3R-TaSe2 in R3m, at 2 GPa by rVV10 → cell volume per atom 21.9 Å^3/atom; vs experiment: TaSe2 (P63/mmc) at ambient pressure: volume 21.67 Å³/atom (diffraction)
ZrNiCuZn in No. 216 by r2SCAN+rVV10 → cell volume per atom 14.1 Å^3/atom
Pb3CdTe4 in Pmmm by PET-OMAD-S (machine-learned potential) → cell volume per atom 31.8 Å^3/atom
Lu3Sc3TaO12 in No. 146 by r2SCAN → cell volume per atom 12.0 Å^3/atom
NbWAu8 in No. 65 by PBEsol → cell volume per atom 16.8 Å^3/atom
TiW2MoSi8 in No. 65 by optB86b-vdW → cell volume per atom 13.7 Å^3/atom
In7P3AsSb3 in No. 160 by PBEsol → cell volume per atom 29.6 Å^3/atom
MgCdSe2 in No. 115 by r2SCAN → cell volume per atom 27.5 Å^3/atom